Computed values

* Ga<sub>5</sub>AlP<sub>3</sub>As<sub>3</sub> [P3m1]: DFT-PBEsol CBM effective mass 0.09 m0
* Ni3Mo2Al [P4/mmm]: MACE-MPA-0 (machine-learned potential) (remark: without LO-TO splitting) top zone-centre optical mode 291 cm-1
* cesium bismuth hydride (CsBiH) [C2/m]: PET-MAD-S 1.6 (machine-learned potential) Voigt–Reuss–Hill shear modulus 4.90 GPa, Young's modulus (Voigt–Reuss–Hill average) 12.37 GPa, Poisson's ratio (Voigt–Reuss–Hill average) 0.263, polycrystalline P-wave velocity 1.743 km/s, isotropic aggregate V<sub>S</sub> 0.989 km/s, elastic-constant Debye temperature T<sub>D</sub> 97.44 K
* CaSiP<sub>2</sub>O<sub>8</sub> [C2/c], -2.4% uniaxial deformation along [001]: DFT-r2SCAN average volume per atom 10.8 Å³/atom
* Bi<sub>2</sub>O<sub>2</sub>Se [I4/mmm], -1.6% uniaxial deformation along [100]: DFT-PBEsol hole conductivity effective mass (directional harmonic mean) 0.454 m0, E<sub>strained</sub> − E<sub>unstrained</sub> 1.879 meV/atom, uniaxial stress (tension positive) -1.962 GPa [measured: unstrained Bi2O2Se (I4/mmm): hole mass 2.41 m_e (single crystal, longitudinal, ARPES)]
* Au<sub>3</sub>NbS<sub>3</sub>Se [R3m], at the lattice parameters of Ag<sub>3</sub>NbS<sub>3</sub>Se: DFT-HSE06 CBM effective mass 0.29 m0
* Fe<sub>5</sub>Pt<sub>4</sub>Ni intermetallic [P4/mmm], -1.5% uniaxial deformation along [001]: DFT-PBEsol (remark: doubtful) E<sub>strained</sub> − E<sub>unstrained</sub> 2.169 meV/atom
* rubidium niobium iodide (Rb<sub>2</sub>NbI<sub>6</sub>) [Fm-3m]: rSCAN formation energy per atom -1.22 eV atom⁻¹